Simulation summary

At the PBEsol level, AlInO$_3$ (space group R32) (+1.5% [0001] uniaxial strain) shows a unit-cell edge length a of 5.174 Å, a c of 13.81 Å, a crystal density of 5.904 g cm⁻³, a nearest-neighbor distance averaged over all atoms of 1.978 Å, a distance from aluminum to the closest atom in its first coordination shell of 1.928 Å and a longest Al–X distance (X = first-shell neighbor) of 1.992 Å.
At the PBEsol level, lithium scandate (space group P4$_1$2$_1$2) shows a CBM effective mass of 0.61 mₑ.
At the PBEsol level, BeNaSb (space group P6$_3$/mmc) (biaxially strained by -1.6% in the (0001) plane) shows a softest optical mode frequency at q = 0 (negative if unstable) of 49.09 1/cm.
At the PBEsol level, ordered W$_{0.5}$Mo$_{0.5}$ (space group Cmmm) shows a crystal density of 14.98 g cm⁻³, a nearest-neighbor distance averaged over all atoms of 2.719 Å, a unit-cell edge length a of 3.139 Å, a length of lattice vector b of 4.440 Å, a c of 4.450 Å and a minimum pair distance r$_{min}$ around W sites of 2.719 Å.
At the PBEsol level, tetragonal silver indium sulfide (biaxially strained by -2% in the (110) plane) shows a strain energy per atom of 5.165 meV per atom and an average in-plane normal stress (+ tensile, − compressive) of -1.724 GPa.
According to r2SCAN, vacancy-ordered double perovskite Cs2TeCl6 (space group Fm-3m) has a computed VBM–CBM gap of 2.9 eV. Experimentally, it has an optical gap of 2.51 eV (powder, optical absorption edge).
According to PET-MAD-S 1.6 (machine-learned potential), CuNi$_2$Sn (space group Ama2) has a volume of 13 Å3/atom. Experiment gives CuNi2Sn (Fm-3m) a volume of 13.05 Å³/atom (diffraction).
According to SevenNet-l3i5+D3(BJ) (machine-learned potential), O$_3$Sn$_2$Zn (space group Cmm2) (remark: without LO-TO splitting) has a top zone-centre optical mode of 564 1/cm.
At the PET-OMAD-S (machine-learned potential) level, HfMo$_3$N$_4$ (space group P$\bar{3}$m1) (remark: without LO-TO splitting) shows a top zone-centre optical mode of 599 1/cm.
According to PET-OMat-S (machine-learned potential), NaNiO$_4$V (space group Cmcm) has a Voigt–Reuss–Hill shear modulus of 40.10 GPa, a Young's modulus (Voigt–Reuss–Hill average) of 104.8 GPa, a Poisson's ratio (Voigt–Reuss–Hill average) of 0.307, a longitudinal acoustic velocity (polycrystalline average) of 6.127 km s⁻¹, a transverse acoustic velocity v$_T$ in polycrystalline form of 3.231 km s⁻¹ and an elastic-constant Debye temperature T$_D$ of 467.9 K.
At the PET-MAD-S 1.6+D3(BJ) (machine-learned potential) level, CaIn2Se4 (space group I-4) shows a softest optical mode frequency at q = 0 (negative if unstable) of 72.07 1/cm.
According to r2SCAN, MoSeTe (space group P6$_3$mc) has an orientationally averaged effective hole mass (harmonic average) of 1.013 mₑ.